silver indium molybdate (AgInMo<sub>2</sub>O<sub>8</sub>) (C2), (1 0 -1) face by r²SCAN -> surface formation energy 0.92 J m⁻²
SrBe<sub>8</sub>Cd<sub>7</sub>Si<sub>16</sub>As<sub>32</sub> (I-4) by r²SCANh -> net magnetic moment μ 0.00 μB per atom
LuMoO<sub>4</sub> (P2/c), no spin by r²SCAN+rVV10 -> ΔE<sub>f</sub> -2.90 eV per atom
Mg2TeS (I-42d), ion: Mn2+, site: Mg by a hybrid's calculation of manganese's light (HSE06 ΔSCF on r²SCAN+U's structure, scaled to measurement) -> E<sub>em</sub>(Mn²⁺) 2.144 eV
Sr<sub>6</sub>HfO<sub>8</sub> (Fm-3m), neutral vacancy on the O sublattice by r²SCAN -> change in net spin moment caused by a single vacancy 0.00 μB
rock-salt scandium monosulphide by GGA-PBEsol -> G 59 GPa, Young's modulus E 151 GPa
Ca<sub>23</sub>BiGe<sub>4</sub>O<sub>32</sub> (Amm2) by HSE -> calculated density 3.82 g/cm³, E<sub>compound</sub> − E<sub>competing</sub> phases 109 meV/atom
TaRu<sub>2</sub>Pt (P4/mmm) by r²SCAN -> calculated density 16.27 g/cm³, E<sub>compound</sub> − E<sub>competing</sub> phases -12 meV/atom, atomization energy per atom 7.06 eV per atom, DOS at the Fermi level 0.70 per eV per atom
KTaWO6 (R3m) by HSE -> theoretical bandgap 3.21 eV
Pb<sub>4</sub>SnTe<sub>5</sub> (I4/mmm) by r²SCAN+rVV10 -> calculated density 7.80 g/cm³, E<sub>compound</sub> − E<sub>competing</sub> phases 3 meV/atom, atomization energy per atom 3.28 eV per atom
Bi (C2/m), (010) surface by r²SCAN+rVV10 (remark: perhaps lowered by a distortion) -> surface formation energy 0.43 J m⁻²; vs measured: Bi (phase not stated): mean surface energy 0.55 J/m² (523 K)
ZrNi5B2 (C2/m), (31-1) surface, sites: 2 by RPA, on RPBE's structures -> CO adsorption energy E<sub>ads</sub> calculated within the random-phase approximation (RPA) -2.11 eV
As (R-3m), no spin by r²SCAN -> V/N 28.5 A^3/atom; vs measured: As (Cmce): volume 22.43 Å³/atom (diffraction)
In<sub>2</sub>BiAs (I-42d) by GGA-PBEsol -> calculated density 6.53 g/cm³, E<sub>compound</sub> − E<sub>competing</sub> phases 50 meV/atom, DOS at the Fermi level 0.01 per eV per atom
TbHf4N6 (Cmcm) by r²SCAN -> G 141 GPa, Young's modulus E 352 GPa
Ba2NdBiO6 (C2/m) by r²SCAN -> calculated density 7.19 g/cm³, E<sub>compound</sub> − E<sub>competing</sub> phases -69 meV/atom
Mo3Al2C (P4132) by r²SCAN+rVV10 -> theoretical bandgap 0.00 eV; vs measured: band gap 0 eV (β-Mn type, a metal, no gap)
Sc<sub>2</sub>MgHf (P4/mmm) by r²SCAN -> V/N 23.4 A^3/atom
CeIrIn2 (Cmcm) by r²SCAN -> V/N 22.8 A^3/atom
La2ZnO4 (Pnma) by a learned potential, on slabs that it relaxed and DFT didn't -> ⟨γ⟩_Wulff (MLIP-relaxed slabs, not DFT-relaxed) 0.87 J m⁻², area fraction of the dominant facet family in the Wulff shape (MLIP-relaxed slabs, no DFT relaxation) 46 %, Wulff shape flatness (MLIP-relaxed slabs, no DFT relaxation) 1.05, elongation of the equilibrium crystal shape from slabs relaxed with a machine-learned potential rather than DFT 1.16, sphericity Ψ of the Wulff construction from slabs optimized with a machine-learned interatomic potential and not with DFT 0.877
FeIr<sub>5</sub>(1 3 1) (Cmmm), slab: large by RPBE -> O adsorption energy (RPBE) 0.50 eV
LiIrB (Fddd) by r²SCAN -> incompressibility 173 GPa
ilmenite-type zinc metatitanate(0001) by r²SCAN+rVV10 -> semilocal electron affinity χ = E<sub>vac</sub> − E<sub>C</sub> 3.21 eV, E<sub>vac</sub> − E<sub>VBM</sub> (semilocal DFT) 6.67 eV
Mn5Co6Al (Cmmm) by r²SCAN -> theoretical bandgap 0.00 eV
NdCoAl<sub>4</sub> (Pmma) by r²SCAN (remark: 4f moments left out) -> net magnetic moment μ 0.00 μB per atom
ZnInAlO4 (Imma), (110) surface by r²SCAN (remark: with the H2O split) -> H<sub>2</sub>O adsorption energy (ΔE<sub>ads</sub>) at a cationic metal or metalloid center -1.11 eV, adsorption energy difference (H<sub>2</sub>O minus NH<sub>3</sub>) at a metal or metalloid cation site 0.02 eV
Cd<sub>8</sub>Zn<sub>23</sub>MnTe<sub>32</sub> (P-42m) by r²SCAN+rVV10 -> incompressibility 49 GPa
CaGaH<sub>5</sub> (P2<sub>1</sub>) by r²SCAN -> incompressibility 13 GPa
Sc<sub>5</sub>Ru(0 0 1) (C2/m) by r²SCAN+rVV10 -> vacuum work function 3.31 eV
Bi<sub>2</sub>Ge<sub>2</sub>Se<sub>5</sub> (P-3m1), orbitals: Bi Ge Se by r²SCAN+rVV10 -> proportion of selenium p states at the bottom of the conduction band of a free-standing single layer 3 %
Tb<sub>2</sub>FeSi<sub>2</sub> (C2/m) by r²SCAN -> ΔE<sub>f</sub> -0.70 eV per atom
LuTiO<sub>3</sub> (Pnma) by r²SCAN+U -> V/N 11.3 A^3/atom